Computed values

Task: estimate the PBEsol result for cubic W3Fe (space group Fm-3m) (remark: not the ground state).
Answer: incompressibility 286 GPa

Task: estimate the PBEsol result for trigonal Hf2CoPdGe2 (space group P3m1).
Answer: min. optical phonon freq. at Γ (imag. as negative) 103.8 cm-1, 300 K lattice-scattering resistivity in the basal plane 53.02 uOhm cm, phonon contribution to the c-axis resistivity at 300 K 231.3 uOhm cm, electron-phonon coupling constant λ 0.409 and electron mean free path at 300 K 3.853 nm

Task: estimate the HSE06 result for orthorhombic Pd4Si (space group Cmmm).
Answer: average DOS within approximately ±0.2 eV of the Fermi level 0.285 states/eV per atom

Q: What does mTASK give for Cu2ZnSiSe2Te2 (space group Fmm2)?
A: The hole effective mass (harmonic mean over directions) is 0.342 m_0.

When CdSe (hexagonal, P63mc) is measured, the band gap is 1.7 eV.
Q: What does HSE06 give for rhombohedral CdSe (space group R3m)?
A: The computed E_g^dir is 1.576 eV.

Q: What does optB88-vdW give for orthorhombic Ti3Ir2ZnGa2Al (space group Amm2)?
A: The formation energy is -0.62 eV atom⁻¹.

Task: estimate the SevenNet-0 (machine-learned potential) result for tetragonal Tl2PtBr5F (space group I4mm).
Answer: min. optical phonon freq. at Γ (imag. as negative) -25.32 cm-1

Task: estimate the WC result for cubic MgYAuGa (space group F-43m).
Answer: average DOS within approximately ±0.2 eV of the Fermi level 0.319 states/eV per atom and average Fermi velocity 8.728 10⁵ m/s

Task: estimate the LDA result for NiCu2 (space group P-62m) (remark: doubtful: it includes the strain energy of another functional's geometry).
Answer: formation energy 0.07 eV atom⁻¹

Task: estimate the PET-OMAD-S (machine-learned potential) result for CdInPS (space group R3m) (+1.2% uniaxial strain along [0001]).
Answer: V/N 25.3 Å³/atom

Task: estimate the LDA+SOC result for FeIr3 (space group P4/mmm) (+3.6% biaxial strain in the (110) plane).
Answer: total magnetic moment per atom 0.00 μB/atom

Q: What does PBEsol give for monoclinic Sr4Sn4AsP3 (space group Cm)?
A: The mean interatomic distance between arsenic and its 2 nearest neighbouring atoms is 2.485 Å and the mean interatomic distance between phosphorus and its 2 nearest neighbouring atoms is 2.331 Å.

Q: What does LDA give for monoclinic Rh10SnPb (space group C2/m)?
A: The V/N is 14.3 Å³/atom.

In the lab, unstrained Li2O (Fm-3m) shows a volume of 8.22 Å³/atom (diffraction).
Task: estimate the PET-OMat-S (machine-learned potential) result for Li2O (space group Pnma) (+0.5% uniaxial strain along [010]).
Answer: V/N 7.9 Å³/atom

Task: estimate the PBEsol result for CsRbNiO2 (space group Cmcm).
Answer: formation energy -1.12 eV atom⁻¹

Q: What does PBEsol give for monoclinic NaAgNb6O16 (space group C2)?
A: The V/N is 12.3 Å³/atom.

Task: estimate the GFN1-xTB (tight binding) result for rhombohedral In5P3AsSb (space group R3m).
Answer: V/N 28.2 Å³/atom

Q: What does rVV10 give for tetragonal LaGaO2S (space group P4mm) (remark: without LO-TO splitting)?
A: The ω_max(Γ) is 443 cm-1.

Task: estimate the HSE06 result for ScZr3O (space group Pm-3m).
Answer: incompressibility 122 GPa

In experiments on MgSO4 (Pnma), the highest zone-centre phonon is 1256 cm⁻¹ (powder, Raman spectroscopy).
Q: What does PBEsol give for cubic MgSO4 (space group F-43m) (remark: without LO-TO splitting)?
A: The ω_max(Γ) is 1144 cm-1.

Q: What does PET-MAD-S 1.6+D3(BJ) (machine-learned potential) give for chalcopyrite ZnSnSb2 (-1% [110] uniaxial strain) (remark: without LO-TO splitting)?
A: The ω_max(Γ) is 213 cm-1.

Task: estimate the MACE-MPA-0 (machine-learned potential) result for monoclinic Ba2AgAuO4 (space group C2/m).
Answer: elastic-constant Debye temperature T_D 234.7 K

Task: estimate the HSE06 result for hexagonal SrP (space group P-6m2).
Answer: computed bandgap energy 1.15 eV

Q: What does HSE06 give for orthorhombic Pt3PdSi2 (space group C222)?
A: The elastic-constant Debye temperature T_D is 305.2 K.

Task: estimate the PBEsol result for orthorhombic Mn2InC2 (space group Cmmm) (remark: not the ground state).
Answer: mass density 7.416 g/cm3, average nearest-neighbour interatomic distance 2.013 Å, unit-cell parameter a 2.615 Å, cell length b 14.30 Å, c lattice constant 2.978 Å and C-site bond length averaged over the 2 nearest neighbours 1.526 Å

Task: estimate the r2SCAN result for trigonal Ta2WSiC4 (space group P3m1) ((0001) in-plane biaxial strain of +0.8%).
Answer: perpendicular strain ε_⊥ along the (0001) normal -0.674 %

In the lab, TaN (hexagonal, P-62m) at ambient pressure shows a density of 14.1 g/cm³ (directly measured, not X-ray density). In the lab, TaN (ε, hexagonal, P-62m) at ambient pressure shows a = 5.191, c = 2.906 Å.
Q: What does r2SCAN give for TaN (space group P-62m) (at 8 GPa)?
A: The unit-cell parameter a is 5.158 Å, the c lattice constant is 2.889 Å, the mass density is 14.59 g/cm3, the average nearest-neighbour interatomic distance is 2.068 Å, the distance from tantalum to the closest atom in its first coordination shell is 2.029 Å and the distance from Ta to its farthest first-shell neighbor is 2.146 Å.

Task: estimate the r2SCAN+rVV10 result for rhombohedral Rb4SSe (space group R-3m).
Answer: incompressibility 18 GPa

Task: estimate the PBEsol+DMFT result for Co2Pt (space group P-3m1).
Answer: max. long-lived d moment (PM state) 1.077 μ_B, largest instantaneous d-shell magnetic moment 1.725 μ_B and effective mass enhancement 2.598

Task: estimate the r2SCAN result for tetragonal In4GaSb5 (space group I-4).
Answer: formation energy -0.24 eV atom⁻¹

Experimentally, unstrained MgSe (halite type, Fm-3m) has a refractive index of 2.48 (at 589 nm).
Task: estimate the G0W0+BSE result for wurtzite MgSe ((0001) in-plane biaxial strain of +2%).
Answer: n(589 nm) with excitonic effects 2.219

Task: estimate the MACE-MPA-0 (machine-learned potential) result for BeCdZn2S4 (space group R3m) (remark: without LO-TO splitting).
Answer: ω_max(Γ) 545 cm-1